{"compound": "CdS", "space_group": "P63mc", "system": "on the lattice of CdSe", "method": "HSE06@PBE", "calculated smallest direct gap [eV]": 1.765, "expt.": "unstrained CdS (P63mc): band gap 2.5 eV (298 K)"}
{"compound": "BeTe", "space_group": "F-43m", "system": "+1% uniaxial strain along [111]", "method": "GW (G₀W₀@PBEsol)", "calculated smallest direct gap [eV]": 4.465, "expt.": "unstrained BeTe (zinc blende, F-43m): smallest direct gap 4.1 eV (300 K, optical reflection)"}
{"compound": "rhombohedral SrB2SnO6", "space_group": "R-3, #148", "system": "using the CaB2SnO6 cell parameters", "method": "HSE06@PBE", "calculated smallest direct gap [eV]": 6.813}
{"compound": "trigonal ordered In0.5Al0.5N", "space_group": "P3m1, #156", "system": "(10-10) plane strained biaxially by -1.2%", "method": "GW (G₀W₀@PBEsol)", "calculated smallest direct gap [eV]": 1.940, "expt.": "In0.5Al0.5N (alloy, wurtzite, P63mc): optical gap 2.56 eV (film, sputtered on sapphire, degenerate n-type 10^20-10^21 cm-3, Burstein-Moss shifted)"}
{"compound": "tetragonal B2AsSb", "space_group": "P-4m2, #115", "system": "(001) plane strained biaxially by +1.2%", "method": "HSE06@PBE", "calculated smallest direct gap [eV]": 1.329}
{"compound": "zinc-blende ZnO", "system": "(001) plane strained biaxially by -1.2%", "method": "DFT (PBEsol)", "calculated smallest direct gap [eV]": 0.559, "expt.": "unstrained ZnO (zinc blende, F-43m): band gap 3.27 eV"}
{"compound": "rhombohedral GaBAs2", "space_group": "R3m, #160", "method": "LAK", "calculated smallest direct gap [eV]": 0.686}
{"compound": "T2-MgAl2C2", "system": "+2% [11-20] uniaxial strain", "method": "DFT (PBEsol)", "calculated smallest direct gap [eV]": 2.675}
{"compound": "hexagonal ordered Mg0.5Zn0.5O", "space_group": "P-6m2, #187", "method": "WC", "calculated smallest direct gap [eV]": 1.939, "expt.": "Mg0.5Zn0.5O (alloy, P63mc): band gap 4.5 eV (film)"}
{"compound": "SrMg2Bi2", "space_group": "P-3m1", "method": "GW (G₀W₀@PBE)", "calculated smallest direct gap [eV]": 1.101}
{"compound": "zinc-blende CdTe", "space_group": "F-43m", "system": "+1.2% biaxial strain in the (001) plane", "method": "PBE0", "calculated smallest direct gap [eV]": 2.040, "expt.": "unstrained CdTe (F-43m): band gap 1.49 eV (300 K)"}
{"compound": "tetragonal ordered Cd0.5Zn0.5S", "space_group": "P-4m2, #115", "system": "(001) plane strained biaxially by +1.2%", "method": "HSE06@PBE", "calculated smallest direct gap [eV]": 2.528}
{"compound": "cubic K3Bi", "space_group": "Fm-3m, #225", "method": "GW (G₀W₀@PBE)", "calculated smallest direct gap [eV]": 0.689}
{"compound": "ZnTe", "system": "(001) plane strained biaxially by -1%", "method": "DFT (PBEsol)", "calculated smallest direct gap [eV]": 1.277, "expt.": "unstrained ZnTe (F-43m): band gap 2.26 eV (bulk)"}
{"compound": "rhombohedral LiYTe2", "space_group": "R-3m, #166", "method": "DFT-LDA", "calculated smallest direct gap [eV]": 1.890}
{"compound": "ScAlP2", "space_group": "P3m1", "method": "DFT-LDA", "calculated smallest direct gap [eV]": 1.660}
{"compound": "hexagonal La2O2S", "system": "P = 2 GPa", "method": "PBEsol+D3", "calculated smallest direct gap [eV]": 3.218}
{"compound": "cubic BaCl2", "system": "P = 4 GPa", "method": "DFT-LDA", "calculated smallest direct gap [eV]": 5.325}
{"compound": "tetragonal GaBP2", "space_group": "P-4m2, #115", "system": "-1.5% (001) biaxial strain, out-of-plane dimension fixed", "method": "B3PW91", "calculated smallest direct gap [eV]": 1.901}
{"compound": "rhombohedral CdCl2", "space_group": "R-3m, #166", "system": "+2.4% [11-20] uniaxial strain", "method": "PBE+D4", "calculated smallest direct gap [eV]": 3.282, "expt.": "unstrained CdCl2 (R-3m): band gap 6.4 eV (single crystal, near-normal-incidence reflectance)"}
{"compound": "zinc-blende GaSb", "space_group": "F-43m", "method": "B3PW91", "calculated smallest direct gap [eV]": 1.044, "expt.": "band gap 0.72 eV (sphalerite)"}
{"compound": "rhombohedral RbYS2", "space_group": "R-3m, #166", "system": "(0001) plane strained biaxially by -0.8%", "method": "DFT (PBE)", "calculated smallest direct gap [eV]": 2.882}
{"compound": "cristobalite-like GeSe2", "space_group": "I-42d", "method": "r2SCAN meta-GGA", "calculated smallest direct gap [eV]": 2.231, "expt.": "GeSe2 (P21/c): band gap 2.5 eV (crystalline)"}
{"compound": "tetragonal ordered GaP0.5Sb0.5", "space_group": "P-4m2, #115", "method": "GW (G₀W₀@PBE)", "calculated smallest direct gap [eV]": 0.572}
{"compound": "hexagonal LiO", "space_group": "P63/mmc", "system": "+3% biaxial strain in the (11-20) plane", "method": "GW (G₀W₀@PBE)", "calculated smallest direct gap [eV]": 5.121, "expt.": "unstrained LiO (P63/mmc): optical gap 3.0 eV (powder, 295 K, UV/Vis diffuse reflectance)"}
{"compound": "NaTaN2", "space_group": "R-3m", "system": "-2.4% biaxial strain in the (11-20) plane", "method": "r2SCAN meta-GGA", "calculated smallest direct gap [eV]": 1.990}
{"compound": "2H-ZnS", "method": "WC", "calculated smallest direct gap [eV]": 2.468, "expt.": "band gap 3.91 eV (2H, 2 K, gap at Gamma)"}
{"compound": "tetragonal K2PtBr4", "space_group": "P4/mmm, #123", "system": "(001) plane strained biaxially by -1%", "method": "HSE06@PBE", "calculated smallest direct gap [eV]": 2.780}
{"compound": "zinc-blende ZnSe", "space_group": "F-43m", "system": "-2.4% biaxial strain in the (001) plane", "method": "PBE+D3", "calculated smallest direct gap [eV]": 1.301, "expt.": "unstrained ZnSe (F-43m): band gap 2.8 eV (bulk)"}
{"compound": "LuN", "space_group": "Fm-3m", "method": "r2SCAN meta-GGA", "calculated smallest direct gap [eV]": 0.939, "expt.": "smallest direct gap 1.55 eV (optical absorption edge)"}
{"compound": "pyrite FeS2", "method": "HSEsol", "calculated smallest direct gap [eV]": 1.792}
{"compound": "c-BAs", "system": "P = 10 GPa", "method": "GW (G₀W₀@PBE)", "calculated smallest direct gap [eV]": 4.200, "expt.": "BAs (zinc blende, F-43m) at ambient pressure: smallest direct gap 4.12 eV (300 K, spectroscopic ellipsometry)"}